How well do first-principles methods describe C7H7N3O2 (Pc)?

Volume: calculated: r2SCAN+rVV10 9.06 Å³/atom | measured: 9.57 Å³/atom (120 K, diffraction)